Computed values

PET-OMat-S+D3(BJ) (machine-learned potential) predicts that InGa3Se4 (P3m1) (-0.75% uniaxial strain along [11-20]) has a mean atomic volume of 25.5 A^3/atom.
GGA-PBE gives MnPtSe2 (P-3m1) a mean atomic volume of 18.7 A^3/atom.
GGA-PBEsol gives Na2NiCl4 (I41/amd) (+1.5% biaxial strain in the (001) plane) a mean atomic volume of 22.8 A^3/atom.
r2SCAN+rVV10 gives ZrGeTe (P4/nmm) (under uniaxial strain of -2.4% in the [001] direction) a mean atomic volume of 21.4 A^3/atom. Experimentally, unstrained ZrGeTe (P4/nmm) has a volume of 21.42 Å³/atom (diffraction).
PET-OMat-S (machine-learned potential) gives InSbPAs (Pmm2) a mean atomic volume of 24.7 A^3/atom.
PET-OMat-S+D3(BJ) (machine-learned potential) predicts that CaF2 (Fm-3m) (under biaxial strain of -2.4% in the (001) plane) has a mean atomic volume of 13.2 A^3/atom. In experiments on unstrained CaF2 (Fm-3m), the volume is 13.50 Å³/atom (100 K, diffraction).
MACE-MPA-0 (machine-learned potential) gives anatase-type SnO2 (I41/amd) a mean atomic volume of 14.1 A^3/atom. Measurements on SnO2 (P42/mnm) find a volume of 11.92 Å³/atom (diffraction).
LDA predicts that Ga7CCl12 (R-3) (at 8 GPa) has a mean atomic volume of 17.2 A^3/atom.
r²SCAN gives Ba3Sn2 (P43212) a mean atomic volume of 40.1 A^3/atom.
PET-MAD-S 1.6+D3(BJ) (machine-learned potential) gives CuTaS3 (Pnma) (under uniaxial strain of -1.5% in the [001] direction) a mean atomic volume of 19.2 A^3/atom. In the lab, unstrained CuTaS3 (Pnma) shows a volume of 19.80 Å³/atom (diffraction).
GGA-PBE predicts that Tb2Fe3Co9P7 (P-6) has a mean atomic volume of 12.0 A^3/atom.
SevenNet-0 (machine-learned potential) gives RuNiSi2 (Pmn21) a mean atomic volume of 13.0 A^3/atom.
GGA-PBEsol predicts that VTaWC3 (P3m1) has a mean atomic volume of 10.0 A^3/atom.
r²SCAN predicts that BaH2 (Pnma) has a mean atomic volume of 18.5 A^3/atom. Experimentally, BaH2 (Pnma) has a volume of 18.54 Å³/atom (diffraction).
MACE-MPA-0 (machine-learned potential) gives LaSnAlTiO6 (F-43m) a mean atomic volume of 11.7 A^3/atom.
EAM (force field) gives B2 CuZr a mean atomic volume of 16.7 A^3/atom.